DFT results

1. hexagonal LiO, uniaxial strain ∥ [1-100]: +1.5%: DFT (PBEsol) calculated smallest direct gap 2.133 eV [measured: unstrained LiO (P63/mmc): optical gap 3.0 eV (powder, 295 K, UV/Vis diffuse reflectance)]
2. cubic CuSn2 (space group Fm-3m, cubic): vdW-DF-C09 cell volume per atom 22.4 Å³ per atom
3. HfZr7B4N4 (space group Cm): r2SCAN meta-GGA heat of formation -1.39 eV per atom
4. monoclinic AgCuGa2Te3Se (space group Cm, monoclinic): HSE06 hybrid DFT calculated E_g 0.52 eV
5. trigonal NaLiTa2S4 (space group P-3m1, trigonal): HSE06 hybrid DFT lattice constant a 3.352 Å, c-axis lattice parameter 13.56 Å, D_calc 6.542 g/cm^3, mean nearest-neighbour (NN) spacing 2.531 Å
6. monoclinic C32H16O6 (space group P2_1/c, monoclinic), at 1 gigapascals: r2SCAN+D3(BJ) lattice constant a 7.268 Å, lattice parameter b 6.931 Å, c-axis lattice parameter 20.59 Å, D_calc 1.629 g/cm^3, mean nearest-neighbour (NN) spacing 1.179 Å, smallest first-neighbour distance of carbon 1.078 Å
7. CaLa2PbO6 (space group R-3): B3PW91 strong-absorption onset (α = 10 μm⁻¹) 5.112 eV, reflectance (589 nm) 11.40 %, refractive index n (λ = 589 nm) 2.020, optical extinction coefficient at a wavelength of 589 nm 0.000, refractive index n (λ = 193 nm) 2.223, optical extinction coefficient at a wavelength of 193 nm 0.302
8. SnPtS4 (space group Imma): r2SCAN meta-GGA cell volume per atom 22.2 Å³ per atom